## Sn2GeSiO8 [Cmm2], neutral silicon antisite on the germanium site, 48-atom cell
PBEsol results
calculated maximum gap around the Fermi energy: 1.467 eV
calculated highest occupied to lowest unoccupied eigenvalue gap: 1.467 eV

## CuPt-ordered GaInAs2 [R3m], (11-20) slab, 8.3 Å film
HSEsol results
ionization energy: 5.38 eV

## hafnium titanate [Pmma], (100) slab, 7.8 Å film
PBE results
γ_surf: 0.72 J m⁻²

## Mg6Zn6S5ClSe6 [P3m1], middle pair
r²SCAN+D3(BJ)-ATM results
remark: doubtful
E_int of the pair (< 0 for attraction): -0.047 eV

## BiSbSTe2 [R3m]
PET-OMAD-S+D3(BJ) (machine-learned potential) results
G_VRH: 23.70 GPa
Young's modulus (Voigt–Reuss–Hill average): 61.27 GPa
single-crystal elastic constant C11: 85.67 GPa
single-crystal elastic constant C12: 29.46 GPa
single-crystal elastic constant C13: 38.00 GPa
single-crystal elastic constant C33: 63.17 GPa

## VTaF [Cm], (010) slab, 7.6 Å film
LDA results
workfunction: 3.99 eV

## Al2GaAs3, (100) thin film, about 10 Å thick ({110} on the underlying cubic axes), with Sb for the outermost As
HSE06@PBE results
remark: doubtful
calculated direct gap E_g,dir: 1.680 eV

## FeB-type hafnium monosilicide [Pnma], (100) slab, 13.7 Å film
PBEsol results
γ_surf: 2.71 J m⁻²

## Ga3NSb2 [I-4m2], (100) slab, 5.8 Å film
PBEsol results
mean nearest-neighbour distance: 2.301 Å
film thickness measured between the outermost atomic centers: 4.856 Å
shortest interatomic contact: 1.908 Å

## Mo2WTa [Fm-3m]
PBE results
calculated band gap E_g: 0.00 eV

## Ni2B [I4/mcm]
PBE results
near-Fermi-level density of states (DOS, window half-width ≈ 0.4 eV): 0.638 states/eV per atom

## table salt, (110) slab, 7.9 Å film
WC results
electron affinity χ: 1.95 eV
measured: NaCl (Fm-3m): electron affinity 0.5 eV

## Al2Ga3InN6 [Cm], phosphorus-on-nitrogen substitution (site 1 of 6), 1 in 12
GLLB-SC results
calculated maximum gap around the Fermi energy: 1.904 eV
calculated highest occupied to lowest unoccupied eigenvalue gap: 1.904 eV

## gallium(II) telluride [R3m], 2D slab, 3 layers
HSE06@PBE results
remark: doubtful
electron affinity χ: 3.91 eV

## SrBa2O3 [P-3m1]
vdW-DF-C09 results
calculated maximum gap around the Fermi energy: 2.429 eV
calculated highest occupied to lowest unoccupied eigenvalue gap: 2.429 eV

## PdPtW [Imm2]
MACE-MPA-0 (machine-learned potential) results
lowest optical phonon frequency at Γ (imaginary shown as negative): 104.7 1/cm

## lanthanum monoiodide [P63/mmc], (11-20) slab, 8.0 Å film
PBE results
workfunction: 2.38 eV

## SnHfTe3S [Pm], neutral sulfur antisite on the tin site, 24-atom cell
r²SCAN+D3(BJ) results
average outward relaxation of the first-neighbor shell around the defect: -0.131 Å
displacement d_max of the most displaced host atom: 0.337 Å

## SnGeO2 [P4/nmm], neutral Ge-on-Sn antisite, under -0.75% of biaxial strain in the (001) plane, 32-atom cell
rev-vdW-DF2 results
average outward relaxation of the first-neighbor shell around the defect: -0.062 Å
displacement d_max of the most displaced host atom: 0.062 Å

## NiTh [Pnma], (100) slab, 6.9 Å film
PBEsol results
near-Fermi-level density of states (DOS, window half-width ≈ 0.2 eV): 0.949 states/eV per atom

## 4H-SnS2 [P63mc], sheet, 2 layers
LDA results
calculated band gap E_g: 1.29 eV
measured: bulk SnS2 (4-layer polytype, P63mc): band gap 2.22 eV (optical absorption)

## NiMgH3 [Pm-3m]
LDA results
calculated band gap E_g: 0.00 eV

## SrCaMg4 [P63mc], (10-10) surface, 16.5 Å film
r2SCAN results
remark: doubtful: it includes the strain energy of another functional's geometry
γ_surf: 0.61 J m⁻²

## Mo3WSe4S2Te2 [Pm]
SevenNet-l3i5+D3(BJ) (machine-learned potential) results
G_VRH: 17.24 GPa
Young's modulus (Voigt–Reuss–Hill average): 46.39 GPa
maximum zone-centre phonon frequency ω_max of the modelled cell: 388.3 1/cm
WMo3Se6Te2–WMo3S6Te2 mixing energy (Pm endmembers as reference): 8.918 meV per atom
Poisson's ratio from the Hill-averaged bulk and shear moduli: 0.346